antifluorite magnesium methanide by HSE06 → hole eff. mass (directional harmonic avg.) 0.371 m_0, Hill-averaged shear modulus G_H 88.64 GPa, Young's modulus (Voigt–Reuss–Hill average) 205.2 GPa, elastic tensor component C11 301.0 GPa, elastic tensor component C12 -0.66 GPa, elastic tensor component C44 61.17 GPa
H3CdSI3 [P1], sheet, 4 layers by rVV10 → m_e* 0.39 m_0
Mo8Ru [I4/mmm], (110) surface, 13.2 Å film by PBEsol → computed E_gap 0.0 eV
Pd3AgS4 [P42/m], Se substituting for S, 1 in 16 by PET-OMAD-S+D3(BJ) (machine-learned potential) → ΔE_sub 0.4 eV
ordered LaSe0.75S1.25 [P1] by HSE06 → formation energy referenced to the P21/c phases of LaSe2 and LaS2 12.62 meV/atom
HfZr5Si3 [Amm2] by PET-MAD-S 1.6 (machine-learned potential) → transverse elastic wave velocity in the polycrystal 3.028 km/s, Debye temperature from elastic constants 371.4 K
FeIr3 [P4/mmm], Pb incorporated on the Ir sublattice (Pb_Ir) (site 2 of 2), substitution level 1/24 by r²SCAN (remark: doubtful) → total spin moment m_s of the cell 0.322 μB
zinc-blende gallium monophosphide [F-43m] by AM05 → computed max. energy gap near E_F 1.553 eV, computed energy gap between occupied and unoccupied states 1.553 eV; vs measured: band gap = 2.25 eV (p-type)
Ba3Zn4Ga2 [C2/m], Ge incorporated on the Ga sublattice (Ge_Ga), 16.7% Ge doping by r2SCAN+D3(BJ)+SOC → D(E) averaged from about 0.4 eV below to about 0.4 eV above E_F 0.779 states/eV per atom
YTaN2 [P6_3/mmc] by PET-MAD-S 1.6 (machine-learned potential) → Hill-averaged shear modulus G_H 156.0 GPa, Young's modulus (Voigt–Reuss–Hill average) 382.2 GPa, elastic tensor component C11 427.3 GPa, elastic tensor component C12 125.3 GPa, elastic tensor component C13 128.7 GPa, elastic tensor component C33 468.6 GPa
GaAlAsSb [R3m], Pb incorporated on the Ga sublattice (Pb_Ga) (next to 4 As), substitution level 1/8 by r2SCAN-L (remark: doubtful: it includes the strain energy of another functional's geometry) → ΔE_sub 1.3 eV
NiAs-type IrSn [P6_3/mmc], Sb incorporated on the Ir sublattice (Sb_Ir), 16.7% Sb doping by LDA → D(E) averaged from about 0.4 eV below to about 0.4 eV above E_F 0.487 states/eV per atom
W3S2Te4 [P-6m2] by r2SCAN+rVV10 → lattice constant a 3.403 Å, lattice constant c 21.24 Å, density 8.775 g/cm^3, average nearest-neighbour interatomic distance 2.626 Å, average distance from Te to its 3 nearest neighbors 2.705 Å
Ti5VN3 [Cmmm], Cr incorporated on the vanadium sublattice (Cr_V), substitution level 1/4 by PBEsol+DMFT → largest paramagnetic-state d-shell local moment at long times 0.855 μB, max. d-shell μ_inst 2.230 μB
NbTi2Mo2S10 [Cm], sheet, 1 layer by LDA → D(E) averaged from about 0.2 eV below to about 0.2 eV above E_F 0.527 states/eV per atom
Mg3CuAl3Ge2 [P31m], Bi incorporated on the Ge sublattice (Bi_Ge), substitution level 1/6 by HSE06 → ΔE_sub 0.8 eV
YPt3Ni2 [P6/mmm], Co incorporated on the Ni sublattice (Co_Ni), substitution level 1/12 by rev-vdW-DF2 → D(E) averaged from about 0.4 eV below to about 0.4 eV above E_F 0.921 states/eV per atom, spin polarization ratio near the Fermi energy -4.73 %, total spin moment m_s of the cell 1.152 μB, highest spin magnetic moment among all atomic sites 1.186 μB
Ag2In3 [P4/mbm] by r²SCAN → lattice constant a 7.520 Å, lattice constant c 4.029 Å, density 8.165 g/cm^3, average nearest-neighbour interatomic distance 2.899 Å, shortest interatomic contact 2.843 Å
Ge11Si [R3], neutral Si self-interstitial (Si_i), 48-atom supercell, Si-rich conditions by r2SCAN+SOC (remark: doubtful: it includes the strain energy of another functional's geometry) → formation energy 4.1 eV
TiAlIr2Co4 [Pmm2] by MACE-MPA-0 (machine-learned potential) → mean atomic volume 13 Å3/atom
SnGeBi4Te8 [P2/m] by HSEsol → m_e* 0.13 m_0
VSn2TaTe5Se3 [Pm] by r2SCAN+D3(BJ) → E_f -0.4 eV/atom
ordered Hf0.5Ti0.5Te2 (110) surface [Imma], 11.0 Å thick by r²SCAN → γ_surf 0.4 J/m^2
Zr2AuAg [I4/mmm], (100) surface, 6.3 Å film by HISS (remark: doubtful) → D(E) averaged from about 0.2 eV below to about 0.2 eV above E_F 0.879 states/eV per atom
Hf2BTe [R-3m], neutral missing Te atom (V_Te), simulation box of 28 atoms by r²SCAN → average outward relaxation of the first-neighbor shell around the defect 0.003 Å, maximum atomic displacement in the host lattice 0.069 Å
PoSbBr [P3m1], two-dimensional crystal, 2L by HISS+SOC → computed E_g^dir 0.192 eV
Au5Cu (10-10) surface [P-62m], 12.7 Å thick by PBEsol → work function φ 5.0 eV
tetragonal PbTiO3 [P4mm], V substituting for Ti, 8.33% V by r2SCAN+rVV10 (remark: doubtful: it relaxed to a cell whose proportions differ from the given one's by over 8%) → computed max. energy gap near E_F 1.130 eV, computed energy gap between occupied and unoccupied states 1.130 eV
Ga2PBi [I-42d] by HSEsol → computed max. energy gap near E_F 0.372 eV, computed energy gap between occupied and unoccupied states 0.372 eV
Cs2OsCl6 [Fm-3m], (111) surface, 11.7 Å film by TASK → D(E) averaged from about 0.2 eV below to about 0.2 eV above E_F 0.588 states/eV per atom, spin polarization ratio near the Fermi energy -100 %, highest spin magnetic moment among all atomic sites 1.661 μB
delafossite CuGaO2 [R-3m], (10-10) surface, 6.9 Å film by PBEsol → computed E_gap 0.0 eV; vs measured: bulk CuGaO2 (R-3m): band gap = 2.55 eV (powder, optical absorption)
Cs2SrMgBi2 [P-4m2], Li substituting for Mg, 1 in 4 by HSE06 → computed max. energy gap near E_F 0.832 eV, computed energy gap between occupied and unoccupied states 0.000 eV, total spin moment m_s of the cell 1 μB, highest spin magnetic moment among all atomic sites 0.126 μB